DFT results

r2SCAN run on lead tin sulfide (Pb₂SnS₃) (space group Immm), +0.5% biaxial strain in the (010) plane finished: volume per atom = 26.2 Å3/atom
PET-OMat-S (machine-learned potential) run on FeMn₂Pt intermetallic (space group P4/mmm) finished: volume per atom = 12.9 Å3/atom
HSE06 run on GaIn2B2As5 (space group Cm) finished: volume per atom = 20.6 Å3/atom
r2SCAN run on ruthenium boride (RuB) (space group I4₁md) finished: volume per atom = 10.1 Å3/atom
r2SCAN run on rubidium lithium yttrium chloride (RbLi₂YCl₆) (space group R3̄), at 4 GPa finished: volume per atom = 24.8 Å3/atom
PET-OMat-S (machine-learned potential) run on LaNiON (space group Pmmm) finished: volume per atom = 13.5 Å3/atom
PBEsol run on RuCoAl2 (space group Cmmm) finished: volume per atom = 12.3 Å3/atom
rVV10 run on HfSeS4 (space group P-1) finished: volume per atom = 22.5 Å3/atom
r2SCAN run on rubidium lithium iodide (Rb₃Li₂I₅) (space group Immm) finished: volume per atom = 38.8 Å3/atom
r2SCAN run on lead cadmium tin selenide (Pb₄CdSnSe₆) (space group P3̄m1) finished: volume per atom = 27.9 Å3/atom
r2SCAN+rVV10+SOC run on IrRhZnGa (space group F-43m) finished: volume per atom = 13.3 Å3/atom
r2SCAN run on yttrium indium tungsten oxide (YInW₂O₈) (space group P3̄m1) finished: volume per atom = 19.4 Å3/atom
TM run on Nb2W (space group P-3m1) finished: volume per atom = 17.0 Å3/atom
MS-B86bl run on B4N2PAs (space group P3m1) finished: volume per atom = 9.4 Å3/atom
OFR2 run on Zr₅Mo₂ intermetallic (space group I4/mmm) finished: volume per atom = 20.2 Å3/atom
HSE06+D3 run on AlBr₂I (space group P1̄) finished: volume per atom = 40.6 Å3/atom
PBEsol run on lanthanum cobalt nickel phosphide (LaCoNiP₂) (space group I4̄m2), +2% biaxial strain in the (001) plane finished: volume per atom = 15.4 Å3/atom
PBEsol run on NaMgAt₃ (space group P6₃/mmc), at 3 GPa finished: volume per atom = 35.0 Å3/atom
r2SCAN run on GaAlN2 (space group P-4m2), -0.8% biaxial strain in the (001) plane finished: volume per atom = 10.8 Å3/atom
r2SCAN run on strontium calcium sulfide (SrCa₃S₄) (space group P4/mmm) finished: volume per atom = 24.3 Å3/atom
HSE06 run on titanium palladium antimonide (TiPd₂Sb) (space group P4/mmm) finished: volume per atom = 16.5 Å3/atom
r2SCAN run on CuInS2 (space group P3m1) finished: volume per atom = 19.3 Å3/atom [experimental value: CuInS2 (I-42d): volume = 21.22 Å³/atom (diffraction)]
PBEsol run on cesium yttrium cadmium chloride (CsYCdCl₆) (space group P312) finished: volume per atom = 34.3 Å3/atom
LDA+U run on La₂Si₂O₇ (space group C2/m) finished: volume per atom = 14.2 Å3/atom [experimental value: La2Si2O7 (P-1): volume = 13.17 Å³/atom (diffraction)]
HSE06 run on Ga₃PSb₂ (space group P3m1) finished: volume per atom = 26.0 Å3/atom
OFR2 run on Z phase (NbCrN), +2% uniaxial strain along [001] finished: volume per atom = 11.1 Å3/atom [experimental value: unstrained NbCrN (P4/nmm): volume = 11.36 Å³/atom (diffraction)]
B3LYP run on LiBC4As4 (space group P-43m) finished: volume per atom = 31.9 Å3/atom
WC run on AlAu intermetallic (space group P6̄m2), 3 + 3 superlattice finished: volume per atom = 16.8 Å3/atom
SevenNet-l3i5 (machine-learned potential) run on cubic Laves phase SrPd₂ finished: volume per atom = 20.9 Å3/atom [experimental value: volume = 19.77 Å³/atom (diffraction)]
MACE-MPA-0+D3(BJ) (machine-learned potential) run on InAl₃P₃As (space group Amm2) finished: volume per atom = 22.0 Å3/atom
PBEsol run on NbRh₅ intermetallic (space group Cmmm), +2.4% biaxial strain in the (001) plane finished: volume per atom = 14.4 Å3/atom
HSE06 run on BaGaAl intermetallic (space group P4/nmm) finished: volume per atom = 28.1 Å3/atom